Simulation summary

Within r2SCAN meta-GGA, VMn2 [I4/mmm] (remark: without LO-TO splitting) is found to have a highest-frequency Γ mode without LO–TO splitting of 355 cm-1.
CuPSe [Pnma] was studied in rSCAN, where its computed band-gap energy equals 0.00 eV.
Al3Cu3Hf3Ir2Ni [Imm2, No. 44] was studied in r2SCAN meta-GGA, where its crystal density equals 11.62 g/cm³, its ⟨dNN⟩ equals 2.626 Å, its lattice parameter a equals 4.396 Å, its cell parameter along the b axis equals 13.12 Å, its lattice parameter c equals 6.193 Å and its mean interatomic distance between iridium and its 8 nearest neighbouring atoms equals 2.707 Å.
Within r²SCAN+D3(BJ)-ATM, Ba3La4Se9 [R3, No. 146] is found to have an average ε∞ of 5.306, a polarization-averaged long-wavelength refractive index of 2.304 and a birefringence n∥ − n⊥ relative to the optic axis of 0.084.
Within DFT (PBEsol), Pb5SrTe6 [C2/m, No. 12] is found to have a bulk modulus of 43 GPa.
Within r²SCAN+D4, Na2In2OSe3 [C2] is found to have a ΔHf of -1.15 eV atom⁻¹.
Within r²SCAN+D3(BJ), Bi2S2Te [C2/m, No. 12] (-0.75% [100] uniaxial strain) is found to have a computed direct band gap of 1.501 eV.
Within HSE06 hybrid DFT, Ba2Ag2SeTeF2 [P4mm] (+1.5% biaxial strain in the (100) plane) is found to have a lattice parameter c of 9.817 Å, a crystal density of 6.244 g/cm³, a ⟨dNN⟩ of 2.744 Å, a min. Ba–1NN distance of 2.643 Å, a maximum distance from Ba to its first-shell neighbors of 2.715 Å and a lattice strain perpendicular to the (100) planes of -0.979 %.
Within vdW-DF3-opt1, Bi2Se3 [P21/m] (remark: doubtful: it includes the strain energy of another functional's geometry) is found to have a ΔHf of -0.36 eV atom⁻¹. In experiments on Bi2Se3 (R-3m), the formation enthalpy is -139.6 kJ/mol (powder, 298 K, EMF of concentration cells).
Within TM, WTi2SiC4 [P3m1] is found to have a D(E) averaged from about 0.2 eV below to about 0.2 eV above EF of 0.332 states/eV per atom.
Within DFT (PBEsol), CdS2Se2Zn3 [R3m, No. 160] (in the unit cell of MgZn3S2Se2) (remark: doubtful) is found to have an average ε∞ of 6.915 and a polarization-averaged long-wavelength refractive index of 2.630.
Within DFT-LDA, IrPt3 [P4/mmm, No. 123] is found to have a volume of 14.5 Å^3/atom.
Within r2SCAN meta-GGA, Cu2Se3SnTeZn [Cm, No. 8] is found to have a min. Zn–1NN distance of 2.477 Å and a maximum distance from Zn to its first-shell neighbors of 2.636 Å.
Ni4ZnAs3 [P-6m2] was studied in PET-OMat-S (machine-learned potential) (remark: without LO-TO splitting), where its highest-frequency Γ mode without LO–TO splitting equals 296 cm-1.
Within r2SCAN meta-GGA, SnGe8Pb3 [Pmm2] (remark: without LO-TO splitting) is found to have a highest-frequency Γ mode without LO–TO splitting of 254 cm-1.
CuKNa4O2Se [P4/mmm, No. 123] was studied in DFT (PBEsol) (remark: without LO-TO splitting), where its highest-frequency Γ mode without LO–TO splitting equals 654 cm-1.
WTaSi2C4 [P3m1] was studied in r2SCAN meta-GGA, where its lowest Γ-point phonon frequency excluding acoustic modes (imaginary reported as negative) equals 65.16 cm-1.
MgSiSr [F-43m, No. 216] was studied in revTPSS, where its volume equals 28.3 Å^3/atom.
Within r2SCAN meta-GGA, C4TaTi2W [R3m, No. 160] is found to have a lattice parameter a of 3.090 Å, a lattice parameter c of 30.29 Å, a crystal density of 10.11 g/cm³ and a ⟨dNN⟩ of 2.178 Å.
Within DFT (PBEsol), MgHgS2 [Cm] is found to have a harmonic mean of the directional hole effective masses of 1.145 m_e, an isotropic shear modulus μ (Hill approximation) of 21.63 GPa, a VRH Young's modulus of 57.52 GPa, a Poisson's ratio (Voigt–Reuss–Hill average) of 0.330 and an aggregate compressional wave velocity VP of 3.922 km/s.
MgO4Ru [Pnc2, No. 30] (+1.6% (001) biaxial strain) was studied in DFT (PBEsol) (remark: without LO-TO splitting), where its highest-frequency Γ mode without LO–TO splitting equals 714 cm-1.
Zr2SSeTe2 [P3m1] (+0.8% uniaxial strain along [11-20]) was studied in TM, where its D(E) averaged from about 0.2 eV below to about 0.2 eV above EF equals 0.483 states/eV per atom.
Within DFT (PBEsol), Ca2O6RuZn [I4/m, No. 87] (in the unit cell of Sr2RuZnO6) is found to have a computed band-gap energy of 0.00 eV.
h-PRuZr [P-62m, No. 189] was studied in AM05, where its computed band-gap energy equals 0.00 eV. Measurements on PRuZr (P-62m) find a band gap of 0 eV (a metal, no gap).